## W3MoO12 (P4mm)
PBE+rVV10L results
calculated energy gap between occupied and unoccupied states: 0.155 eV

## triclinic Na2AgBi3S6 (P-1)
HSE06@PBE results
calculated widest band gap in the vicinity of the Fermi level: 1.579 eV
calculated energy gap between occupied and unoccupied states: 1.579 eV

## trigonal SnGeSi (P3m1), point defect As_Ge (next to 1 Ge and 3 Sn), 1 in every 8 substituted
r2SCAN results
unit cell dimension a: 4.177 angstrom
c-axis lattice parameter: 10.27 angstrom
average distance from the dopant site to its 4 nearest neighbors: 2.626 angstrom
lattice volume change on a per-atom basis: 0.418 %

## monoclinic GaAlO3 (Cm)
PBEsol results
mean Ga–neighbor distance (4 nearest neighbors): 1.893 angstrom

## trigonal Zn3SeTe2 (P3m1), point defect Se_i^{0}, vs. pure elements, 24 atoms/cell
optB88-vdW results
remark: doubtful: it includes the strain energy of another functional's geometry
formation enthalpy: 2.16 eV

## monoclinic Li2GaAlO4 (C2/m), (010) surface plane, 4.3 Å thick film
HSE06@PBE results
calculated min. direct gap: 3.697 eV

## indium monophosphide (InP), (110) surface plane, 4.2 Å thick film
PBE results
EA: 3.57 eV
lab value: electron affinity 4.38 eV (single crystal, (110) face, photoelectric threshold minus gap)

## rhombohedral Ga2TeSe (R3m)
PBE+D3(BJ) results
cell volume per atom: 27.2 Å3/atom

## orthorhombic InSc2N3 (Immm)
PET-MAD-S 1.6 (machine-learned potential) results
cell volume per atom: 11.8 Å3/atom

## monoclinic hafnium titanate (HfTiO4) (P2/c)
RPBE results
remark: doubtful: it includes the strain energy of another functional's geometry
formation energy from the elements: -3.06 eV atom⁻¹
lab value: HfTiO4 (orthorhombic alpha-PbO2 type, disordered, Pbcn): formation enthalpy -2034 kJ/mol (powder, 298 K, oxide-melt solution calorimetry with tabulated oxide enthalpies)

## monoclinic In6PNAs2Sb2 (Cm)
vdW-DF results
ΔE_mix vs. Cm In3PAsSb and Cm In3NAsSb: 1.093 meV atom⁻¹

## monoclinic HfZr2N3 (C2/m)
r2SCAN results
remark: doubtful: it includes the strain energy of another functional's geometry
formation energy from the elements: -1.93 eV atom⁻¹